{"formula": "Ta2CS", "sg": "R-3m", "xc": "DFT (PBE)", "calculated energy gap [eV]": 0.0}
{"formula": "CdPbBr4", "case": "freestanding sheet", "xc": "hybrid DFT (HSE06)", "calculated energy gap [eV]": 4.0}
{"formula": "GaLiCs2H4F2", "sg": "C2/m", "case": "uniaxial strain ε = +2% along [001]", "xc": "HSE06@PBE", "calculated energy gap [eV]": 3.5}
{"formula": "SnTi2PbO6", "sg": "P4/mmm", "case": "under 9 GPa pressure", "xc": "DFT (PBEsol)", "calculated energy gap [eV]": 1.1}
{"formula": "GeO", "sg": "Fm-3m", "xc": "hybrid DFT (HSE06)", "remark": "doubtful: the step to a band edge, which was taken from another method's bands, may not hold here", "calculated energy gap [eV]": 0.0}
{"formula": "t-ZrO2", "case": "uniaxial strain ε = -2% along [110]", "xc": "GW (G0W0@PBE)", "calculated energy gap [eV]": 5.5, "observed": "unstrained ZrO2 (tetragonal, P42/nmc): band gap = 5.8 eV"}
{"formula": "Ba2TiTaO6", "sg": "P4/mmm", "case": "-1% biaxial strain in the (001) plane", "xc": "RPBE", "calculated energy gap [eV]": 0.0}
{"formula": "SbB2N3", "sg": "R-3c", "xc": "rev-vdW-DF2", "calculated energy gap [eV]": 0.0}
{"formula": "SrCaRu2O6", "sg": "I-42m", "case": "+2% uniaxial strain along [100], other dimensions held", "xc": "DFT (PBEsol)", "calculated energy gap [eV]": 0.0}
{"formula": "WVCN", "sg": "Pmm2", "xc": "DFT (PBEsol)", "calculated energy gap [eV]": 0.0}
{"formula": "GeCO4", "sg": "P4/nbm", "case": "at the lattice parameters of SnCO4", "xc": "DFT (LDA)", "calculated energy gap [eV]": 0.0}
{"formula": "CuC5N3H4S", "sg": "P2_1", "case": "under 4 GPa pressure", "xc": "hybrid DFT (HSE06)", "calculated energy gap [eV]": 2.4}
{"formula": "NbAlCd2S6", "sg": "R3", "xc": "HSE06@PBE", "calculated energy gap [eV]": 2.1}
{"formula": "Al3NiPt", "sg": "P3m1", "xc": "optB88-vdW", "calculated energy gap [eV]": 0.0}
{"formula": "ordered LaNiGa1.5Al0.5", "sg": "Amm2", "case": "+1.5% biaxial strain parallel to (010)", "xc": "DFT (PBE)", "calculated energy gap [eV]": 0.0}
{"formula": "NbTe2", "sg": "Pa-3", "xc": "DFT (PBE)", "calculated energy gap [eV]": 0.0, "observed": "NbTe2 (C2/m): band gap = 0 eV (a metal, no gap)"}
{"formula": "ordered W0.5Mo0.5Se2", "case": "freestanding sheet", "xc": "hybrid DFT (HSE06)", "calculated energy gap [eV]": 2.1}
{"formula": "WMoO6", "sg": "P21/m", "case": "+2% biaxial strain in the (001) plane", "xc": "HSE06@PBE", "calculated energy gap [eV]": 1.7}
{"formula": "ordered InSe0.5S0.5", "sg": "Cm", "case": "Cm ordering, 67% unlike pairs", "xc": "HSE06@PBE", "calculated energy gap [eV]": 1.2}
{"formula": "GeSi3O8", "sg": "P2/m", "xc": "PBE0@PBE", "calculated energy gap [eV]": 6.7}
{"formula": "Zn5HgSe6", "sg": "Pm", "case": "+2% biaxial strain parallel to (001)", "xc": "HSE06@PBE", "calculated energy gap [eV]": 1.6}
{"formula": "Al3Sb2P", "sg": "I-4m2", "xc": "DFT (PBE)", "calculated energy gap [eV]": 0.8}
{"formula": "Na2H8AsPO10", "sg": "Pm", "xc": "revPBE", "calculated energy gap [eV]": 4.7}
{"formula": "HfN", "sg": "Fm-3m", "case": "at 9 GPa", "xc": "revPBE", "calculated energy gap [eV]": 0.0, "observed": "HfN (Fm-3m) at ambient pressure: band gap = 0 eV (a metal, no gap)"}